{"compound": "Ge6Si", "space_group": "P-1, No. 2", "system": "substitutional gallium on the germanium site (Ga_Ge) (site 1 of 6), 1 in every 24 substituted", "method": "r2SCAN", "remark": "doubtful: it includes the strain energy of another functional's geometry", "energy of substitution [eV]": 0.2}
{"compound": "Te2Se", "space_group": "C2, No. 5", "system": "substitutional bromine on the selenium site (Br_Se), 1 in every 8 substituted", "method": "PBEsol", "a-axis lattice constant [Å]": 7.253, "cell length b [Å]": 4.259, "cell length c [Å]": 5.652, "average nearest-neighbor distance at the 2-coordinate dopant site [Å]": 3.011, "relative variation of the volume per atom [%]": 0.350}
{"compound": "Cu2SrSb2", "space_group": "P4/nmm, No. 129", "system": "neutral copper-on-antimony antisite defect (Cu_Sb) (5-fold site), supercell of 30 atoms", "method": "PBE", "average DOS within approximately ±0.4 eV of the Fermi level [states/eV per atom]": 0.252}
{"compound": "Mo2ReS5Se", "space_group": "Cm", "method": "optB88-vdW", "average DOS within approximately ±0.2 eV of the Fermi level [states/eV per atom]": 0.449}
{"compound": "In3GaSe4", "space_group": "P3m1", "system": "neutral Ga-on-In antisite (site 3 of 3), 32-atom cell, from the pure elements", "method": "r2SCAN+rVV10", "formation enthalpy [eV]": 0.0}
{"compound": "In2Sc3N5", "space_group": "C2/m, No. 12", "method": "PBEsol", "relative permittivity ε_r (electronic contribution, averaged over directions)": 9.321}
{"compound": "TiHfO4", "space_group": "Pmc21, No. 26", "system": "substitutional nitrogen on the oxygen site (N_O) (next to 2 Ti), 12.5% N doping", "method": "PBEsol", "a-axis lattice constant [Å]": 3.876, "cell length b [Å]": 9.248, "cell length c [Å]": 6.263, "average nearest-neighbor distance at the 2-coordinate dopant site [Å]": 1.875, "relative variation of the volume per atom [%]": 2.299}
{"compound": "coloradoite (HgTe)", "method": "r2SCAN", "cell volume per atom [Å3/atom]": 36, "measured": "volume = 34.01 Å³/atom (diffraction)"}
{"compound": "Ga2NiS4", "space_group": "P-3m1, No. 164", "system": "sheet, layer number N = 1", "method": "PET-OMat-S (machine-learned potential)", "remark": "doubtful: it includes the strain energy of another functional's geometry", "heat of formation [eV atom⁻¹]": -0.5}
{"compound": "HfO2", "space_group": "Pca21", "system": "(100) surface, 7.9 Å film", "method": "rev-vdW-DF2", "remark": "doubtful: it includes the strain energy of another functional's geometry", "surface energy per unit area [J/m²]": 1.6}
{"compound": "VWSi4", "space_group": "P-1, No. 2", "method": "PBEsol", "calculated E_g [eV]": 0.0}
{"compound": "Co2GeSi", "space_group": "P21, No. 4", "system": "(001) surface plane, t_film = 9.0 Å", "method": "r2SCAN", "electron work function [eV]": 4.6}
{"compound": "InGaN2", "space_group": "P3m1", "system": "(11-20) surface, 10.1 Å film", "method": "HSE06@PBE", "E_vac − E_CBM [eV]": 4.4}
{"compound": "Pb2TiS6", "space_group": "P-3m1, No. 164", "system": "substitutional aluminum on the lead site (Al_Pb), 1 in every 8 substituted", "method": "PET-OMat-S+D3(BJ) (machine-learned potential)", "energy of substitution [eV]": -2.1}
{"compound": "HfSiC2", "space_group": "P3m1, No. 156", "system": "substitutional gallium on the silicon site (Ga_Si) (site 1 of 2), 25% Ga doping", "method": "HSE06", "remark": "doubtful: the moment doesn't fit the electron count, so bands are partly filled on this k-mesh", "calculated maximum gap around the Fermi energy [eV]": 0.661, "calculated HOMO-LUMO gap [eV]": 0.000, "total magnetic moment per cell [Bohr magnetons]": 0.833, "largest atomic spin magnetic moment [Bohr magnetons]": 0.266}
{"compound": "wurtzite InN", "space_group": "P63mc, No. 186", "system": "(11-20) surface plane, t_film = 5.3 Å", "method": "PW91", "calculated E_g (direct) [eV]": 0.439, "measured": "bulk InN (P63mc): band gap = 0.7 eV (approximate)"}